We ran DFT-LDA on ordered Al₁.₅Ga₀.₅O₃ (R3, no. 146) and found that its formation energy per atom is -3.31 eV per atom.

When Li2MgPb (P63/mmc) (-2.4% biaxial strain in the (10-10) plane) is calculated with RPBE+SOC, the calculated band gap is 0.00 eV.

When FeCdGa₄Bi₄ (C222, no. 21) (4.5 GPa) is calculated with DFT (PBE), the calculated band gap is 0.00 eV.

In the lab, Fe4N (Pm-3m) shows a bulk modulus of 144.4 GPa (cubic, powder, 300 K, synchrotron XRD in diamond anvil cell). When Fe₄N (Pm-3m, no. 221) is calculated with SevenNet-l3i5 (machine-learned potential), the B0 is 549 GPa.

We ran DFT (PBEsol) on WMoN2 (Pmm2) (+1.5% biaxial strain in the (010) plane) (remark: doubtful: it includes the strain energy of another functional's geometry) and found that its E_strained − E_unstrained is 21.26 meV atom⁻¹.

We ran r2SCAN meta-GGA on AlBN₂ (R3m, no. 160) ((0001) in-plane biaxial strain of +2%, no out-of-plane cell relaxation) (remark: doubtful) and found that its hole effective mass (harmonic mean over directions) is 0.634 m₀.

When Si₃C (P3m1, no. 156) (6 GPa) is calculated with GFN1-xTB (tight binding) (remark: doubtful: it relaxed to a cell whose proportions differ from the given one's by over 8%), the electronic DOS in a window of about ±0.4 eV centered on the Fermi energy is 0.140 states/eV per atom.

When Li₅MnF₈ (Cmmm, no. 65) is calculated with PBE+U, the largest single-site spin moment (m_max) is 3.810 μB.

In the lab, HfN (Fm-3m) shows a volume of 11.53 Å³/atom (diffraction). When rocksalt HfN is calculated with CHGNet 0.3.0 (machine-learned potential), the atomic volume is 11.6 Å³/atom.

When K₂TeBr₆ (Fm-3m, no. 225) (2 GPa) is calculated with DFT (PBE), the hole effective mass (harmonic mean over directions) is 1.415 m₀.

We ran DFT-LDA on orthorhombic perovskite SrZrO₃ (Pnma, no. 62) (-3% uniaxial deformation along [010], cell otherwise fixed) and found that its effective mass of electrons is 0.64 m₀.

We ran GFN1-xTB (tight binding) on TiSi₃C₄ (P3m1, no. 156) (remark: without LO-TO splitting) and found that its highest phonon wavenumber at q = 0 (without LO–TO splitting) is 780 cm^-1.

When Sr₂Hf₂O₅Te (I422, no. 97) (2 GPa) is calculated with rev-vdW-DF2, the calculated band gap is 1.78 eV.

Experimentally, GaAlO3 (alloy, R-3c) has a band gap of 6.45 eV (film, XPS energy-loss onset). We ran HSE06@PBE on GaAlO₃ (R3c, no. 161) and found that its calculated Eg (direct) is 5.379 eV.

When Ag₅NiSn₂ (Pmmn, no. 59) (+1.6% isotropic strain within the (100) plane) is calculated with DFT (PBEsol), the electronic DOS in a window of about ±0.4 eV centered on the Fermi energy is 0.393 states/eV per atom, the E_strained − E_unstrained is 3.218 meV atom⁻¹ and the mean in-plane stress (negative in compression) is 1.935 GPa.

As measured, CsBr (Fm-3m) has a = 7.23 Å (β, rock-salt). As measured, CsBr (Pm-3m) has a density of 4.44 g/cm³ (Tl-activated scintillator). When rock-salt CsBr (Fm-3m) is calculated with DFT (PBEsol), the ρ_calc is 3.804 g cm⁻³, the avg. NN distance rNN is 3.595 Å, the a-axis lattice constant is 7.189 Å and the mean distance between the cesium site and the 6 closest atoms is 3.595 Å.

We ran DFT (PBEsol) on BaVO2S (Pmm2) (spins alternating (100) planes) and found that its atomic volume is 16.5 Å³/atom.

We ran DFT (PBEsol) on ordered Sn₀.₅Ge₀.₅O₂ (P321, no. 150) (1 GPa) and found that its effective mass of electrons is 0.41 m₀.

We ran r2SCAN meta-GGA on Ti₅NbN₆ (C2/m, no. 12) and found that its electronic DOS in a window of about ±0.4 eV centered on the Fermi energy is 0.406 states/eV per atom.

When HfZrSi2O8 (Amm2) is calculated with DFT (PBEsol), the ρ_calc is 5.593 g cm⁻³, the avg. NN distance rNN is 1.860 Å, the a-axis lattice constant is 3.631 Å, the b is 5.972 Å, the c-axis lattice parameter is 12.43 Å and the mean distance between the silicon site and the 4 closest atoms is 1.809 Å.

When ordered InP₀.₂₅As₀.₇₅ (P-43m, no. 215) (-0.8% uniaxial strain parallel to [111]) is calculated with DFT (PBEsol), the lowest ω_opt(Γ) (< 0 if imaginary) is 50.22 cm^-1.

We ran SevenNet-0 (machine-learned potential) on Bi₄PO₄I (C2/m, no. 12) (remark: without LO-TO splitting) and found that its highest phonon wavenumber at q = 0 (without LO–TO splitting) is 417 cm^-1.

When Cd₂SiMoO₇ (Cm, no. 8) (-2% uniaxial strain parallel to [010]) is calculated with MACE-MPA-0 (machine-learned potential), the atomic volume is 14.3 Å³/atom.

We ran MACE-MPA-0 (machine-learned potential) on Mn2FeNi (P4/mmm) (-0.75% biaxial strain in the (100) plane) and found that its E_strained − E_unstrained is 0.403 meV atom⁻¹ and its mean in-plane stress (negative in compression) is -0.712 GPa.

We ran DFT (PBEsol) on TiReS₄ (P-6m2, no. 187) (1.5 GPa) and found that its electronic DOS in a window of about ±0.2 eV centered on the Fermi energy is 0.748 states/eV per atom and its largest single-site spin moment (m_max) is 0.000 μB.

When PdAu₃ (I4/mmm, no. 139) (+0.75% uniaxial strain parallel to [001]) is calculated with DFT (PBEsol), the electronic DOS in a window of about ±0.2 eV centered on the Fermi energy is 0.326 states/eV per atom, the avg. Fermi velocity vF is 9.147 10⁵ m/s, the E_strained − E_unstrained is 0.132 meV atom⁻¹ and the uniaxial stress σ (positive in tension) is 0.357 GPa.

When YLaSiGeO₇ (P1, no. 1) (+2.4% isotropic strain within the (010) plane) is calculated with DFT (PBEsol), the largest La–ligand distance in the first coordination shell is 2.557 Å and the strain perpendicular to the (010) plane is -2.312 %.

We ran DFT (PBE) on ordered Sn₀.₇₅Si₀.₂₅O₂ (Pmmm, no. 47) (-2% isotropic strain within the (010) plane) and found that its largest Si–ligand distance in the first coordination shell is 1.911 Å and its strain perpendicular to the (010) plane is 0.854 %.

When ordered Ta₀.₅Nb₀.₅Co₂ (F-43m, no. 216) (nonmagnetic calculation) is calculated with DFT (PBE), the electronic DOS in a window of about ±0.2 eV centered on the Fermi energy is 1.542 states/eV per atom.

We ran MACE-MPA-0 (machine-learned potential) on CSi₂O₆ (C2, no. 5) and found that its B0 is 90 GPa.

When Hf₂Ni₂Sn (P4/mbm, no. 127) (+0.5% uniaxial strain parallel to [001]) is calculated with DFT (PBE), the atomic volume is 17.0 Å³/atom.

We ran SevenNet-0 (machine-learned potential) on BaPbSn2O6 (I-42m) (+1.5% biaxial strain in the (001) plane) and found that its E_strained − E_unstrained is 5.000 meV atom⁻¹ and its mean in-plane stress (negative in compression) is 3.670 GPa.